Computed values

intermetallic Nb₂Mo₃W₃ [R-3m, No. 166], 2 + 2 superlattice by DFT-LDA -> enthalpy of formation -0.1 eV/atom
GeBi₂Te₄, atomically thin sheet by PET-OMat-S (machine-learned potential) (remark: doubtful: it includes the strain energy of another functional's geometry) -> enthalpy of formation -0.2 eV/atom
Sn₂TeSe [P4/mmm, No. 123] by optB88-vdW -> enthalpy of formation -0.4 eV/atom
Hf₂S₂TeSe [P3m1, No. 156] by GGA-PBEsol (remark: doubtful: it includes the strain energy of another functional's geometry) -> enthalpy of formation -1.3 eV/atom
ZnCdSeTe [P3m1, No. 156], 3 + 3 superlattice by PBE+D3(BJ) (remark: doubtful: it includes the strain energy of another functional's geometry) -> enthalpy of formation -0.5 eV/atom
CsCdBr3 [P63/mmc] by PET-MAD-S 1.6+D3(BJ) (machine-learned potential) -> enthalpy of formation -1.7 eV/atom; vs observed: formation enthalpy -743 kJ/mol (powder, 298.1 K, solution calorimetry)
HfZr₃C₂N₂ [Cmmm, No. 65], 1 + 1 superlattice by GGA-PBEsol -> enthalpy of formation -1.5 eV/atom
In₂B₂N₂SbAs [R3m, No. 160], 2 + 2 superlattice by r²SCAN -> enthalpy of formation -0.1 eV/atom
In₄Al₂PNSb₄ [P-4m2, No. 115], 1 + 1 superlattice by PBE+SOC (remark: doubtful: it includes the strain energy of another functional's geometry) -> enthalpy of formation 0.0 eV/atom
LiCuTa₂O₆ (lithium copper tantalum oxide) [R-3, No. 148], 2 + 2 superlattice by r²SCAN -> enthalpy of formation -2.6 eV/atom
InAlN₂ (indium aluminum nitride) [P3m1, No. 156] by r²SCAN (remark: doubtful: it includes the strain energy of another functional's geometry) -> enthalpy of formation -0.7 eV/atom
CoNiGeSi [Pm, No. 6], 2 + 2 superlattice by GGA-PBE -> enthalpy of formation -0.4 eV/atom
cubic perovskite LaGaO₃ by GGA-PBE (remark: doubtful: it includes the strain energy of another functional's geometry) -> enthalpy of formation -2.6 eV/atom
MgCdHg₂Te₄ (magnesium cadmium mercury telluride) [Pm, No. 6], 1 + 1 superlattice by PBEsol+D3(BJ)+SOC (remark: doubtful: it includes the strain energy of another functional's geometry) -> enthalpy of formation -0.3 eV/atom
PtNiSe₂ (platinum nickel selenide), atomically thin sheet by PBE+D3(BJ) -> enthalpy of formation -0.1 eV/atom
intermetallic La₆LuSc [Pmm2, No. 25], 1 + 1 superlattice by MACE-MPA-0 (machine-learned potential) -> enthalpy of formation 0.0 eV/atom
FeB-type TiSi by GGA-PBEsol -> enthalpy of formation -0.9 eV/atom; vs observed: formation enthalpy -145 kJ/mol, or -0.752 eV/atom (direct reaction calorimetry)
GaAlSb₂ (gallium aluminum antimonide) [P-4m2, No. 115] by SevenNet-0 (machine-learned potential) -> enthalpy of formation -0.2 eV/atom
Sn₄TeSSe₂ [P4/mmm, No. 123], 2 + 2 superlattice by SevenNet-l3i5 (machine-learned potential) -> enthalpy of formation -0.4 eV/atom
α-MoSi2 [I4/mmm] by PET-OMAD-S (machine-learned potential) -> enthalpy of formation -0.6 eV/atom; vs observed: formation enthalpy -131.4 kJ/mol (298 K)
CdCl₂ (cadmium chloride), atomically thin sheet by r²SCAN (remark: doubtful: it includes the strain energy of another functional's geometry) -> enthalpy of formation -1.4 eV/atom
rhombohedral BiFeO₃ by GGA-PBE (remark: not the ground state) -> enthalpy of formation -1.1 eV/atom
chalcopyrite AgAlSe₂ by GGA-PBEsol -> enthalpy of formation -0.6 eV/atom
LaPd₂Ge₂ (lanthanum palladium germanide) [I4/mmm, No. 139] by r²SCAN -> enthalpy of formation -0.9 eV/atom
TaNbCN [P321, No. 150], 1 + 1 superlattice by GGA-PBEsol -> enthalpy of formation -0.8 eV/atom
NbTaSi₄ (niobium tantalum silicide) [F222, No. 22] by GGA-PBE -> enthalpy of formation -0.5 eV/atom
PbSnSTe [R3m, No. 160] by PET-MAD-S 1.6 (machine-learned potential) -> enthalpy of formation -0.5 eV/atom
intermetallic PdCuSnBi [P3m1, No. 156] by WC (remark: doubtful: it includes the strain energy of another functional's geometry) -> enthalpy of formation -0.2 eV/atom
SnCdSeS [R-3m, No. 166], 2 + 2 superlattice by GGA-PBEsol -> enthalpy of formation -0.5 eV/atom
In4Ga2Sb3As3 [Pmn21], 2 + 2 superlattice by GGA-PBE -> enthalpy of formation -0.2 eV/atom
Be₂Fe₂CoNiSi₂ [P-4m2, No. 115], 1 + 1 superlattice by GGA-PBEsol -> enthalpy of formation -0.6 eV/atom
In₆As₄SbP [P3m1, No. 156], 1 + 1 superlattice by GGA-PBEsol -> enthalpy of formation -0.2 eV/atom